Calculated properties

ScMnFe₂C in P4/mmm, tetragonal
functional: DFT (PBEsol)
remark: doubtful
average volume per atom: 11.2 Å^3/atom

Cs2Li2SiO4 in P-1
functional: SevenNet-0+D3(BJ) (machine-learned potential)
average volume per atom: 16.0 Å^3/atom

LaC₈ in P6/mmm, hexagonal
functional: DFT (PBEsol)
average volume per atom: 11.2 Å^3/atom

ordered Pb₄Se₁.₅S₁.₅ in C2/m, monoclinic
functional: SevenNet-l3i5 (machine-learned potential)
average volume per atom: 30.2 Å^3/atom

V₂CoPd in P4/mmm, tetragonal
functional: r2SCAN meta-GGA
average volume per atom: 12.6 Å^3/atom

MnRe₃Au₄Ga₈ in Fmm2, orthorhombic
functional: MACE-MPA-0 (machine-learned potential)
average volume per atom: 16.3 Å^3/atom

Cs₂Rb₂ZnBi₂ in R3̄m, rhombohedral
functional: r2SCAN meta-GGA
average volume per atom: 53.3 Å^3/atom

Bi₂GeO₅ in Cmc2₁, orthorhombic
functional: MACE-MPA-0+D3(BJ) (machine-learned potential)
average volume per atom: 14.7 Å^3/atom
experiment: volume = 14.46 Å³/atom (diffraction)

LaRuCo2 in R3m
functional: r2SCAN meta-GGA
average volume per atom: 19.3 Å^3/atom

Cs₅CuBi₂ in R3̄m, rhombohedral
functional: r2SCAN meta-GGA
average volume per atom: 46.9 Å^3/atom

ScPtCuSn in F4̄3m, cubic
functional: LAK
average volume per atom: 17.6 Å^3/atom

In₂Ga₃As₂Sb₃ in Imm2, orthorhombic
functional: DFT (PBEsol)
average volume per atom: 28.4 Å^3/atom

KTe in P6₃/mmc, hexagonal
functional: PET-OMat-S (machine-learned potential)
average volume per atom: 42.9 Å^3/atom
experiment: volume = 42.70 Å³/atom (diffraction)

GaSn₂Bi in I4̄2d, tetragonal
functional: r2SCAN meta-GGA
average volume per atom: 33.8 Å^3/atom

Au₃Cu₂ in I4/mmm, tetragonal
functional: MACE-MPA-0 (machine-learned potential)
average volume per atom: 15.7 Å^3/atom

Ga₂S₃ in I4₁md, tetragonal
functional: vdW-DF2
average volume per atom: 26.6 Å^3/atom
experiment: Ga2S3 (Cc): volume = 21.34 Å³/atom (294 K, diffraction)

HfNi6Si6 in P6/mmm
functional: DFT (PBEsol)
average volume per atom: 12.0 Å^3/atom

MnGaAl₂ in I4/mmm, tetragonal
functional: PET-OMat-S (machine-learned potential)
average volume per atom: 14.2 Å^3/atom

Ti₂Cu₃Ga in P2/m, monoclinic
functional: DFT (PBEsol)
remark: doubtful: it relaxed to a cell whose proportions differ from the given one's by over 8%
average volume per atom: 13.6 Å^3/atom

V₃Si₂ in P4/mbm, tetragonal
functional: PET-MAD-S 1.6 (machine-learned potential)
average volume per atom: 13.0 Å^3/atom

Ir₄Ni₅ in I4/mmm, tetragonal
functional: r2SCAN meta-GGA
average volume per atom: 12.3 Å^3/atom

In₃Ga₅Se₄S₄ in Pm, monoclinic
functional: PET-OMat-S+D3(BJ) (machine-learned potential)
average volume per atom: 24.8 Å^3/atom

Ta₂Nb₃Ge in Cmmm, orthorhombic
functional: DFT (PBEsol)
average volume per atom: 17.1 Å^3/atom

MgPb₄S₄Se in C2/m, monoclinic
functional: r2SCAN meta-GGA
average volume per atom: 25.6 Å^3/atom